Calculated properties

DFT-PBEsol gives elpasolite-type Cs2AgInF6 (+3% uniaxial strain along [001]) a volume per atom of 18.5 A^3/atom.

In experiments on unstrained MnSe (P63mc), the volume is 24.70 Å³/atom (diffraction). MACE-MPA-0 (machine-learned potential) predicts that tetragonal MnSe in I-4m2, No. 119 (-2% biaxial strain in the (110) plane) (remark: doubtful) has a volume per atom of 26.4 A^3/atom.

rev-vdW-DF2 gives monoclinic MoVSn2Se8 in Pm, No. 6 (+0.8% biaxial strain in the (001) plane) a volume per atom of 23.4 A^3/atom.

As measured, Gd2O3 (Ia-3) has a volume of 15.70 Å³/atom (diffraction). PET-OMat-S (machine-learned potential) gives A-Gd2O3 a volume per atom of 14.5 A^3/atom.

PBE+D3(BJ) gives trigonal In2AlAs3 in P3m1, No. 156 a volume per atom of 26.6 A^3/atom.

PET-OMat-S (machine-learned potential) gives Eu2CdZn in P4/mmm (at 2 GPa) a volume per atom of 26.8 A^3/atom.

DFT-PBEsol gives monoclinic Mo3Ru3Al5 in Cm, No. 8 (-1.2% biaxial strain in the (001) plane) a volume per atom of 14.3 A^3/atom.

MACE-MPA-0 (machine-learned potential) predicts that tetragonal ordered BaZr0.5Ti0.5O3 in P4/mmm, No. 123 (-1.5% uniaxial strain along [110]) has a volume per atom of 14.2 A^3/atom.

As measured, BiVO4 (Pbcn) has a volume of 13.51 Å³/atom (diffraction). DFT-PBE predicts that orthorhombic BiVO4 in Cmmm, No. 65 has a volume per atom of 13.1 A^3/atom.

MACE-MPA-0 (machine-learned potential) gives HfSnS4 in Cmmm (+1.5% biaxial strain in the (001) plane) a volume per atom of 23.4 A^3/atom.

SevenNet-0 (machine-learned potential) predicts that orthorhombic ordered Pt2Ge0.5Si0.5 in Pmn21, No. 31 (remark: doubtful: it relaxed to a cell whose proportions differ from the given one's by over 8%) has a volume per atom of 15.8 A^3/atom.

DFT (LDA) gives orthorhombic MnNi2Ge2 in Cmcm, No. 63 (-3% biaxial strain in the (100) plane) (remark: doubtful) a volume per atom of 12.3 A^3/atom.

As measured, ZrSiO4 (I41/amd) has a volume of 10.93 Å³/atom (diffraction). PET-MAD-S 1.6 (machine-learned potential) gives orthorhombic ZrSiO4 in Cmmm, No. 65 a volume per atom of 10.3 A^3/atom.

PBE+D3(BJ) predicts that hexagonal ordered In0.5Ga0.5Se in P-6m2, No. 187 has a volume per atom of 26.7 A^3/atom.

DFT (LDA) gives tetragonal BaCuTeF in P4/nmm, No. 129 a volume per atom of 21.3 A^3/atom.

When PbTe (Fm-3m) is measured, the volume is 33.60 Å³/atom (diffraction). rev-vdW-DF2 gives rock-salt PbTe a volume per atom of 36.0 A^3/atom.

DFT-PBEsol predicts that tetragonal Sr2TiN2F2 in I4/mmm, No. 139 (at 10 GPa) has a volume per atom of 13.5 A^3/atom.

DFT-PBEsol gives NiAs-type BeS a volume per atom of 12.0 A^3/atom.

DFT-PBEsol gives PtNi2 in P2/m (+1% biaxial strain in the (001) plane) a volume per atom of 12.3 A^3/atom.

DFT-PBE gives Ca3PbF8 in Cmmm (+1.5% biaxial strain in the (001) plane) a volume per atom of 15.2 A^3/atom.

In the lab, Ca5Ga2As6 (Pbam) shows a volume of 23.90 Å³/atom (diffraction). PET-OMAD-S (machine-learned potential) predicts that orthorhombic Ca5Ga2As6 in Pbam, No. 55 has a volume per atom of 23.2 A^3/atom.

Experimentally, CaSi2 (P-3m1) has a volume of 22.25 Å³/atom (diffraction). revPBE gives cubic CaSi2 in Fm-3m, No. 225 a volume per atom of 24.6 A^3/atom.

Experiment gives Ca3WO6 (P21/c) a volume of 12.91 Å³/atom (diffraction). DFT-PBEsol predicts that rhombohedral Ca3WO6 in R-3, No. 148 has a volume per atom of 13.7 A^3/atom.

r2SCAN+rVV10 gives monoclinic HfPdS4 in P2/m, No. 10 a volume per atom of 20.5 A^3/atom.